DFT results

- calcium tungsten oxide (Ca₃WO₆) (R-3, #148), substitutional vanadium impurity at the W site (site 1 of 2), 1 in 4: HSE06 computed widest gap near the Fermi level 2.946 eV, computed gap between filled and empty levels 0.821 eV, net spin moment of the cell 1 μB, largest spin moment on one atom 0.165 μB [observed: undoped Ca3WO6 (P21/c): band gap 3.6 eV (powder, diffuse reflectance)]
- delafossite AgAlO₂ (R-3m, #166), substitutional Ir impurity at the Al site (Ir_Al), 1 in 7: r²SCAN computed widest gap near the Fermi level 0.993 eV, computed gap between filled and empty levels 0.993 eV [observed: undoped AgAlO2 (3-layer polytype, R-3m): band gap 3.2 eV (powder, diffuse reflectance)]
- Hf₂Ti₂S₅Se₃ (Pm, #6), neutral S vacancy (V_S) (site 4 of 5), 24-atom cell: HSE06+D3(BJ) computed widest gap near the Fermi level 0.821 eV, computed gap between filled and empty levels 0.000 eV
- thortveitite-type Sc2Ge2O7 (C2/m), Pb substituting for Sc, 1 in 6: revPBE0 computed widest gap near the Fermi level 3.528 eV, computed gap between filled and empty levels 1.817 eV, net spin moment of the cell 1 μB, largest spin moment on one atom 0.222 μB
- Cu₂SiS₃ (Cmc2₁, #36), substitutional Ag impurity at the Cu site (Ag_Cu), 1 in 12: r²SCAN computed widest gap near the Fermi level 1.557 eV, computed gap between filled and empty levels 1.557 eV [observed: undoped Cu2SiS3 (Cc): band gap 2.56 eV (powder)]
- rubidium silver oxide (RbAgO₂) (Pmmm, #47), substitutional N impurity at the O site (N_O), 1 in 16: TASK computed widest gap near the Fermi level 1.316 eV, computed gap between filled and empty levels 1.316 eV
- delafossite YCuO2 (R-3m), Rh substituting for Cu, 14.3% Rh: HSE06 computed widest gap near the Fermi level 2.138 eV, computed gap between filled and empty levels 2.138 eV, net spin moment of the cell 2 μB [observed: undoped YCuO2 (phase not stated): optical gap 3.5 eV]
- CuHgSeBr (Pmma, #51): vdW-DF3-opt1 computed widest gap near the Fermi level 0.586 eV, computed gap between filled and empty levels 0.586 eV
- In₄Al₄As₃Sb₅ (Cm, #8): HSE06 computed widest gap near the Fermi level 0.888 eV, computed gap between filled and empty levels 0.888 eV
- Cd₅Zn₃S₇Se (P3m1, #156), substitutional I impurity at the S site (I_S) (site 5 of 7), 1 in 21: r2SCAN+rVV10 computed widest gap near the Fermi level 1.203 eV, computed gap between filled and empty levels 0.000 eV
- barium tungsten oxide (Ba₂WO₅) (Pnma, #62), substitutional Ag impurity at the W site (Ag_W), 1 in 4: r²SCAN computed widest gap near the Fermi level 1.473 eV, computed gap between filled and empty levels 0.000 eV [observed: undoped Ba2WO5 (Pnma): band gap 3.9 eV (powder, UV-vis diffuse reflectance)]
- SiC₂N₄ (Pn-3m, #224), substitutional Ga impurity at the C site (Ga_C), 1 in 16: HSE06 computed widest gap near the Fermi level 3.661 eV, computed gap between filled and empty levels 1.167 eV, net spin moment of the cell 1 μB, largest spin moment on one atom 0.330 μB
- Cs₂CaCl₂I₂ (I4/mmm, #139), substitutional Br impurity at the I site (Br_I), 1 in 10: LC-ωPBE computed widest gap near the Fermi level 10.44 eV, computed gap between filled and empty levels 10.44 eV
- chalcopyrite CdSiAs2 (I-42d): r2SCAN+SOC computed widest gap near the Fermi level 1.044 eV, computed gap between filled and empty levels 1.044 eV [observed: band gap 1.6 eV]
- MgV2ZrO6 (R3): HSEsol (remark: doubtful) computed widest gap near the Fermi level 2.049 eV
- barium strontium aluminum arsenide (Ba₂SrAl₂As₄) (P-1, #2), neutral As vacancy (V_As) (7-fold site), 36-atom cell: HSE06 computed widest gap near the Fermi level 0.845 eV, computed gap between filled and empty levels 0.000 eV
- rubidium lithium cadmium sulfide (RbLiCdS₂) (C2/m, #12): rSCAN computed widest gap near the Fermi level 2.343 eV, computed gap between filled and empty levels 2.343 eV
- Si8C7Ge (Amm2), neutral Ge-on-Si antisite (site 1 of 4), 32-atom cell: HSE06 computed widest gap near the Fermi level 0.706 eV, computed gap between filled and empty levels 0.706 eV
- lead cadmium selenide (PbCdSe₂) (C2/m, #12), substitutional Li impurity at the Pb site (Li_Pb) (site 1 of 2), 1 in 12: r²SCAN computed widest gap near the Fermi level 0.698 eV, computed gap between filled and empty levels 0.000 eV
- sillimanite (Al₂SiO₅), substitutional Te impurity at the Al site (Te_Al) (4-fold site), 1 in 16: r²SCAN (remark: doubtful: the cell isn't fully relaxed) computed widest gap near the Fermi level 2.512 eV, computed gap between filled and empty levels 1.327 eV [observed: undoped Al2SiO5 (Pnma): band gap 9.1 eV (single crystal, XPS valence edge plus core-level electron energy loss onset)]
- MgAuCuO4 (Imma), Ca substituting for Mg, 1 in 4: HSE06 (remark: doubtful) computed widest gap near the Fermi level 1.517 eV
- triclinic CuWO₄, substitutional Se impurity at the W site (Se_W), 1 in 4: HSE06 (remark: not the ground state) computed widest gap near the Fermi level 2.924 eV, computed gap between filled and empty levels 2.924 eV, net spin moment of the cell 4 μB, largest spin moment on one atom 0.793 μB [observed: undoped CuWO4 (P-1): band gap 2.3 eV]
- SrBeAsH (P4/nmm, #129), neutral H vacancy (V_H), 32-atom cell: PBEsol computed widest gap near the Fermi level 0.984 eV, computed gap between filled and empty levels 0.000 eV
- Y3Sc2InN6 (P2/m): sX-LDA computed widest gap near the Fermi level 1.146 eV, computed gap between filled and empty levels 1.146 eV